Computed values

rhombohedral Rb2Ba3Sr3 (No. 160)
functional: SevenNet-0 (machine-learned potential)
cell volume per atom: 63.5 Å³/atom

hexagonal CsTiBr3 (No. 194), uniaxial strain ε = +1% along [1-100]
functional: MACE-MPA-0 (machine-learned potential)
cell volume per atom: 34.4 Å³/atom
observed: unstrained CsTiBr3 (P63/mmc): volume 32.27 Å³/atom (diffraction)

monoclinic SrZrCo4As4 (No. 12), non-spin-polarized
functional: DFT-PBEsol
cell volume per atom: 15.2 Å³/atom

rhombohedral Fe4Co3 (No. 146), at 10 GPa
functional: EAM (force field)
cell volume per atom: 10.7 Å³/atom

cubic Ba (No. 225)
functional: PET-OMat-S (machine-learned potential)
cell volume per atom: 65.4 Å³/atom
observed: Ba (Im-3m): volume 62.50 Å³/atom (5 K, diffraction)

monoclinic AuCu2AsSe3S (No. 8), uniaxial strain ε = +1.5% along [001]
functional: PET-OMAD-S (machine-learned potential)
cell volume per atom: 21.5 Å³/atom

hexagonal MoCoCdAl9 (No. 187)
functional: PET-OMat-S (machine-learned potential)
cell volume per atom: 16.7 Å³/atom

anatase TiO2 (No. 141), +0.75% biaxial strain parallel to (001)
functional: Buckingham (force field)
cell volume per atom: 11.4 Å³/atom
observed: unstrained TiO2 (I41/amd): volume 12.01 Å³/atom (diffraction)